DFT results

[HSE06] triclinic BaLaZnNbO6 in No. 1, [001] axis strained uniaxially by -3%: calculated smallest direct gap = 4.869 eV
[r2SCAN] monoclinic Pb2Cd2SSe3 in No. 8, at 3 gigapascals: hole mass (harmonic mean over directions) = 0.478 m_e
[SevenNet-0+D3(BJ) (machine-learned potential)] Ga4InAs2Sb3 in Imm2: energy of formation = -0.14 eV/atom
[HISS] B2 CoGa, at 20 gigapascals: volume = 10.4 Å³/atom; vs experiment: CoGa (Pm-3m) at ambient pressure: volume 11.92 Å³/atom (diffraction)
[PET-MAD-S 1.6 (machine-learned potential)] NaLiRaSnS4 in I-4: energy of formation = -1.41 eV/atom
[PBEsol] TiV3Pb2Ge2 in P3m1: density of states within about 0.2 eV of the Fermi level = 0.706 states/eV per atom, spin polarisation near the Fermi level = -2.21 %, largest spin moment on one atom = 0.277 μB
[r2SCAN] tetragonal TaV7 in No. 139, sheared by +1.5% between the [001] and [100] axes: mean distance to the nearest neighbour = 2.584 Å, shortest distance from V to its first shell of neighbours = 2.558 Å, longest distance from V to its first shell of neighbours = 3.166 Å
[HSE06] hexagonal Cd4IrAuIn2 in No. 187: density of states within about 0.2 eV of the Fermi level = 0.209 states/eV per atom
[r2SCAN] trigonal CsCdCoH6 in No. 149, at 3 gigapascals: mean electron mass = 1.07 m_e
[PET-MAD-S 1.6 (machine-learned potential)] MgSc2Se2Te2 in C2: lowest optical phonon at the zone centre (negative if imaginary) = 48.36 cm⁻¹
[PBEsol+DMFT] monoclinic Sr2FeNbO6 in No. 12, [010] axis strained uniaxially by +1.2% (remark: not the ground state): largest lasting moment of a d shell in the paramagnet = 4.679 μB, largest instantaneous moment of a d shell = 4.709 μB
[r2SCAN] ZrNiGe2 in P4/nmm: energy of formation = -0.60 eV/atom
[PBEsol] rhombohedral KIrTe2 in No. 166: energy of formation = -0.51 eV/atom
[LDA] orthorhombic HfCoGa2 in No. 63: density of states within about 0.2 eV of the Fermi level = 0.459 states/eV per atom
[PBEsol] rhombohedral BiAlO3, biaxially strained by -1% in the (10-10) plane: volume = 10.8 Å³/atom
[PET-OMat-S (machine-learned potential)] Co3Ga2Sn2 in R-3m: shear modulus (Hill average) = 48.83 GPa, Young's modulus (Hill average) = 129.5 GPa, elastic constant C11 = 192.0 GPa, elastic constant C12 = 111.4 GPa, elastic constant C13 = 77.53 GPa, elastic constant C33 = 201.5 GPa
[PBEsol] tetragonal UPd5Al2 in No. 139, biaxially strained by +2.25% in the (110) plane: strain normal to the (110) plane = -2.274 %
[PBEsol] tetragonal MgRh2CoC in No. 123: density of states within about 0.2 eV of the Fermi level = 0.696 states/eV per atom, spin polarisation near the Fermi level = -32.52 %, shear modulus (Hill average) = 111.1 GPa, Young's modulus (Hill average) = 283.8 GPa, elastic constant C11 = 434.7 GPa, elastic constant C12 = 122.6 GPa
[WC] TaMoSi in Pnma: calculated band gap = 0.00 eV
[PBEsol] monoclinic Ca2LaAgS4 in No. 10: calculated smallest direct gap = 1.413 eV
[r2SCAN] ZrPtSi3 in P2/m: mean distance from the Pt site to its 5 nearest neighbours = 2.374 Å
[r2SCAN] tetragonal Ba8LaYC10 in No. 75, constrained to the Ba8LaYO10 lattice: density of states within about 0.4 eV of the Fermi level = 0.924 states/eV per atom
[PBEsol] orthorhombic Ba2HfSTe2Se in No. 71, biaxially strained by -0.8% in the (010) plane (remark: doubtful: the gap is so narrow that the bands may be crossed or inverted): calculated band gap = 0.04 eV
[r2SCAN] NbCo in Pmma: density of states within about 0.2 eV of the Fermi level = 0.948 states/eV per atom, mean Fermi velocity = 3.383 10⁵ m/s